Calculated properties

With MACE-MPA-0 (machine-learned potential), we obtain for CdSnSi2O7 (space group C2) (-1.5% (001) biaxial strain) a V/N of 12.2 Å^3/atom. Calculations on GeSiN2O (space group P2_1) (+0.75% (100) biaxial strain) with PBE yield a V/N of 13.3 Å^3/atom. With r2SCAN, we obtain for Rb2PtC2 (space group P-3m1) a V/N of 26.3 Å^3/atom. In experiments on Rb2PtC2 (P-3m1), the volume is 26.08 Å³/atom (diffraction). With PBE, we obtain for In4GaP2Sb3 (space group R3m) (+1.6% uniaxial strain along [0001]) a V/N of 31.3 Å^3/atom. With LDA, we obtain for L21 ZnCo2Ge a V/N of 11.0 Å^3/atom. Calculations on LuAlO3 (space group R32) with MACE-MPA-0 (machine-learned potential) yield a V/N of 11.1 Å^3/atom. Calculations on YLuO3 (space group I4/mcm) with PBEsol yield a V/N of 13.4 Å^3/atom. With WC, we obtain for AuLi2AsS4 (space group P-42m) a V/N of 20.9 Å^3/atom.